Computed values

According to r²SCAN+rVV10, Li2Cd3Cl8 [C2/m] has an atomic volume of 23.2 Å³/atom.
According to r²SCAN+rVV10, Hg₄BiS₂Cl₅ [No. 4] has a shear modulus μ of 9 GPa and an E of 24 GPa.
According to r²SCAN, Al₂Ru₃Ge [No. 65] has a K0 of 231 GPa.
According to r²SCAN, Ta₈TiBa₇O₁₆N₈ [No. 6] has a largest local moment of 1.05 μ_B, a volume magnetization μ0M of 0.00 T and an energy change from FM to the most stable non-FM ordering of -9 meV per magnetic atom.
At the r²SCAN+U level, Pb2CoWO6 [C2/m] shows a K0 of 149 GPa.
According to r²SCAN, CoFeZr [No. 74] has an enthalpy of formation of -0.21 eV per atom.
According to r²SCAN, SnCdAg₂SeS₃ [No. 8] has a magnetic moment of 0.00 μB/atom.
At the HSE level, Ti₇CrPb₈O₂₄ [No. 221] shows a largest local moment of 1.71 μ_B and a volume magnetization μ0M of 0.00 T.
According to G0W0 with spin-orbit coupling, Cd3ZnTe4 [I-42m] has a computed E_gap of 1.72 eV.
At the r²SCAN level, cubic Laves phase Ni₂Pu [No. 227] shows an atomic volume of 14.9 Å³/atom. In the lab, it shows a volume of 15.29 Å³/atom (diffraction).
At the r²SCAN level, the (20-21) surface plane of ε-InNi (no spin) shows a surface formation energy of 1.33 J m⁻².
According to GGA-PBEsol, the (10-10) surface plane of Hf₂CAs [No. 194] has a surface formation energy of 1.64 J m⁻².
At the GGA-PBEsol level, PdMgLiSb [No. 216] shows a shear modulus μ of 26 GPa and an E of 70 GPa.
At the r²SCAN level, In₄CdSb₄Se [No. 160] shows a magnetic moment of 0.00 μB/atom.
According to HSE, Na2VO3 [C2/m] has a computed Eg (direct) of 3.03 eV.
According to HSE06, as a correction to r²SCAN+rVV10, the (001) surface plane of double perovskite Ca₃TeO₆ (remark: from the mean of two faces 1.0 eV apart; about 1.6 eV less on a face of like energy) has a HSE06 E_vac − E_VBM at the most stable surface of 6.57 eV and a HSE06 electron affinity of 0.78 eV.
At the r²SCAN level, the (001) surface of Ca3Pt2Cu [Pnma] shows an electron work function of 3.14 eV.
At the HSE level, Ti₂GeO₆ [No. 72] shows a computed Eg (direct) of 5.83 eV.
At the r²SCAN level, Cu₃Zr₃O [No. 227] shows a K0 of 155 GPa.
At the r²SCAN level, Pt₃Li [No. 221] shows a ρ of 17.23 g/cm3, an E_compound − E_competing phases of 15 meV per atom, a cohesion energy of 5.11 eV per atom and a DOS at the Fermi level of 0.52 per eV per atom.
According to r²SCAN, Pt₂DySi₂ [No. 129] has an atomic volume of 17.1 Å³/atom.
According to r²SCAN+U, W₂AlRbO₈ [No. 164] has an atomic volume of 16.8 Å³/atom.
According to r²SCAN, Pt₃Rh₂ [No. 139] has a K0 of 262 GPa.
At the r²SCAN level, the (1-31) surface plane of Zr₅C₄ [No. 2] shows an electron work function of 3.38 eV.
According to a search for hops corrected in HSE06 (with a learned potential, which alone relaxed some or all structures), K2Ca6Si4O15 [P2/c] (remark: here with no correction for the supercell's size) has a HSE06 3D percolation barrier for interstitial H migration of 1.708 eV.
According to r²SCAN+U, MnCa₅O₆ [No. 12] has a shear modulus μ of 76 GPa and an E of 189 GPa.
At the r²SCAN+rVV10 level, Zn₂MgTe₃ [No. 9] shows an atomic volume of 29.8 Å³/atom.
At the r²SCAN level, a neutral nitrogen monovacancy in AcN₂ [No. 15] (N-rich) shows a formation energy of 0.19 eV.
According to r²SCAN, the (101) surface of PbSc2O2 [I4/mmm] has a surface formation energy of 0.90 J m⁻².
According to r²SCAN, Al₂Cu₂Te₃S [No. 5] has a ρ of 4.98 g/cm3, an E_compound − E_competing phases of 34 meV per atom and a cohesion energy of 3.62 eV per atom.
According to r²SCAN, Al₄TiC₄ [No. 164] has a ρ of 3.39 g/cm3, an E_compound − E_competing phases of 50 meV per atom, a cohesion energy of 5.84 eV per atom and a DOS at the Fermi level of 0.14 per eV per atom.
According to GGA-PBEsol, the (10-11) surface plane of Au₆Pd [No. 166] has a surface formation energy of 1.30 J m⁻².